DFT results

PBE gives HfSnS3Se in P3m1, #156 a harmonic average of the effective mass of holes over crystal directions of 0.330 mₑ. r2SCAN predicts that Pt2Si3C3Sn2 in P3m1, #156 (+2.4% equibiaxial strain in (11-20), other strain components zero) has a density of states within about 0.2 eV of the Fermi energy of 0.285 states/eV per atom. PBE predicts that ferroelectric orthorhombic zirconium oxide (ε_biax = +1% in the (100) plane) (remark: doubtful) has a me* of 1.88 mₑ. PET-OMat-S (machine-learned potential) predicts that CoAg in Pm-3m has a cell volume per atom of 14.4 A^3/atom. HSE06 predicts that ordered W0.5Mo0.5S2 in P-6m2, #187 (ε_biax = -2% in the (0001) plane) has a calculated minimum vertical band gap of 2.436 eV. In the lab, unstrained W0.5Mo0.5S2 (alloy, P63/mmc) shows a smallest direct gap of 1.92 eV (80 K, reflectance). PBEsol predicts that Ta2TiVC4 in P2/m, #10 (ε_biax = -2% in the (010) plane) has a lattice parameter along the a axis of 5.184 Å, a lattice parameter b of 3.113 Å, a c-axis length of 5.226 Å, a density of 10.63 g/cm³, an average nearest-neighbor distance of 2.112 Å and a shortest Ta–X distance (X in the first shell) of 2.150 Å. AM05 gives SrNbO3 in Cmcm, #63 (remark: doubtful: it includes the strain energy of another functional's geometry) a formation energy per atom of -2.70 eV per atom. HSE06 predicts that GeSi2O6 in C2 has a calculated minimum vertical band gap of 6.976 eV. PBEsol gives Ga4P2AsSb in P1, #1 (lattice fixed to that of In4P2AsSb) an average nearest-neighbor distance of 2.575 Å and an average of the 4 shortest interatomic distances from the Ga site of 2.639 Å. optB88-vdW predicts that Pd in Fm-3m has a density of states within about 0.2 eV of the Fermi energy of 2.233 states/eV per atom, a mean Fermi velocity ⟨vF⟩ of 2.756 10⁵ m/s, a Voigt–Reuss–Hill shear modulus of 46.72 GPa, a Young's modulus E in the Hill approximation of 128.4 GPa, a C11 of 203.5 GPa and a C12 of 154.4 GPa. In the lab, it shows a shear modulus of 44 GPa (fcc), a Young's modulus of 117 GPa (fcc), a C11 of 227 GPa (single crystal) and a C12 of 176 GPa (cubic, single crystal). r2SCAN gives MgRuSn4 in I4/mcm, #140 (ε_biax = -1.2% in the (001) plane) (remark: doubtful) a density of states within about 0.4 eV of the Fermi energy of 0.208 states/eV per atom. PET-MAD-S 1.6 (machine-learned potential) predicts that ordered Hf0.5Zr0.5O2 in I41/a, #88 has a cell volume per atom of 11.2 A^3/atom. r2SCAN gives FeLi3 in Pm-3m (remark: doubtful: it includes the strain energy of another functional's geometry) a formation energy per atom of 0.41 eV per atom. LDA predicts that Hf2TiSiO8 in I-4m2, #119 (ε_biax = +1% in the (001) plane) has an ε⊥ (normal to the (001) plane) of -0.634 %. LDA predicts that bismuth ruthenate in Fd-3m, #227 (ε_biax = -1.5% in the (110) plane) has a total energy per atom referenced to zero strain of 6.879 meV per atom and an average in-plane stress (σxx + σyy)/2 (tensile > 0) of -6.135 GPa. LDA predicts that CoNiGe4 in R-3m, #166 has a cell volume per atom of 14.4 A^3/atom.